PBEsol run on MoVC2 (R-3m) finished: atomic volume = 9.5 Å3/atom
PBE+D3(BJ) run on BaHI (P4/nmm) finished: atomic volume = 28.8 Å3/atom; vs expt.: volume = 30.56 Å³/atom (diffraction)
r²SCAN run on B1 NbC finished: atomic volume = 11.3 Å3/atom; vs expt.: volume = 11.16 Å³/atom (diffraction)
PET-MAD-S 1.6 (machine-learned potential) run on NaAu2 (P6/mmm) finished: atomic volume = 19.2 Å3/atom; vs expt.: NaAu2 (Fd-3m): volume = 20.16 Å³/atom (diffraction)
PET-OMAD-S (machine-learned potential) run on AlBN2 (P-4m2), (110) in-plane biaxial strain of +2% finished: atomic volume = 8.2 Å3/atom
TPSS run on ordered Ge0.25Si0.75 (R3m) finished: atomic volume = 21.0 Å3/atom
LDA run on hexagonal InN, P = 3 GPa finished: atomic volume = 14.7 Å3/atom; vs expt.: InN (P63mc) at ambient pressure: volume = 15.39 Å³/atom (diffraction)
MACE-MPA-0 (machine-learned potential) run on ordered Mg0.5Zn0.5Se (R-3m) finished: atomic volume = 20.0 Å3/atom
r²SCAN run on tetragonal PtS finished: atomic volume = 18.7 Å3/atom; vs expt.: volume = 18.36 Å³/atom (diffraction)
BLYP run on TiMoN2 (P63/mmc) finished: atomic volume = 10.3 Å3/atom
PBE run on CoRhAl3 (P3m1) finished: atomic volume = 14.7 Å3/atom
r²SCAN run on zinc-blende ZnTe, (001) in-plane biaxial strain of +0.8% finished: atomic volume = 28.8 Å3/atom; vs expt.: unstrained ZnTe (F-43m): volume = 28.22 Å³/atom (diffraction)
PBEsol run on LaRuSi3 (I4mm) finished: atomic volume = 17.7 Å3/atom
PET-MAD-S 1.6 (machine-learned potential) run on ringwoodite (Mg2SiO4) finished: atomic volume = 9.4 Å3/atom; vs expt.: volume = 9.36 Å³/atom (diffraction)
PBEsol run on NaN3 (R-3m), P = 7.5 GPa finished: atomic volume = 11.9 Å3/atom
SevenNet-l3i5 (machine-learned potential) run on Au (Fm-3m), at 8 GPa finished: atomic volume = 17.2 Å3/atom; vs expt.: Au (Fm-3m) at ambient pressure: volume = 16.88 Å³/atom (293 K, diffraction)
PET-OMAD-S (machine-learned potential) run on cubic K2SiF6 finished: atomic volume = 14.7 Å3/atom; vs expt.: volume = 14.95 Å³/atom (298 K, diffraction)
PBEsol run on antifluorite Li2S (Fm-3m) finished: atomic volume = 15.1 Å3/atom; vs expt.: volume = 15.62 Å³/atom (diffraction)
LDA run on SrIn2 (P6_3/mmc) finished: atomic volume = 27.5 Å3/atom
AM05 run on face-centered cubic Pd, P = 6 GPa finished: atomic volume = 14.2 Å3/atom; vs expt.: Pd (Fm-3m) at ambient pressure: volume = 14.75 Å³/atom (diffraction)
LDA run on ordered NaI0.5Br0.5 (P4/mmm) finished: atomic volume = 27.6 Å3/atom
PBEsol run on MgNi2Sn (Fm-3m) finished: atomic volume = 14.1 Å3/atom; vs expt.: volume = 14.17 Å³/atom (diffraction)
PBEsol run on beta-PbF2 finished: atomic volume = 17.1 Å3/atom; vs expt.: volume = 17.46 Å³/atom (diffraction)
GFN1-xTB (tight binding) run on γ-CuBr (F-43m), P = 2 GPa finished: atomic volume = 23.6 Å3/atom; vs expt.: CuBr (F-43m) at ambient pressure: volume = 23.03 Å³/atom (diffraction)
PBEsol run on Ga3AlN4 (P3m1) finished: atomic volume = 11.1 Å3/atom
r²SCAN run on SrPd2Ge2 (I4/mmm) finished: atomic volume = 20.0 Å3/atom
PBEsol run on NiRuAl2 (P4/mmm) finished: atomic volume = 12.5 Å3/atom
rSCAN run on wurtzite ZnO (P63mc) finished: atomic volume = 11.8 Å3/atom; vs expt.: volume = 11.90 Å³/atom (293 K, diffraction)
LDA run on vacancy-ordered double perovskite Cs2TeI6, P = 0.5 GPa finished: atomic volume = 40.5 Å3/atom
PET-OMat-S+D3(BJ) (machine-learned potential) run on GeSSe (P3m1) finished: atomic volume = 21.2 Å3/atom
PBEsol run on GaAl2As3 (I-4m2) finished: atomic volume = 23.0 Å3/atom
PBEsol run on NaCl-type BaTe, (001) in-plane biaxial strain of +1% finished: atomic volume = 42.7 Å3/atom; vs expt.: unstrained BaTe (Fm-3m): volume = 42.62 Å³/atom (diffraction)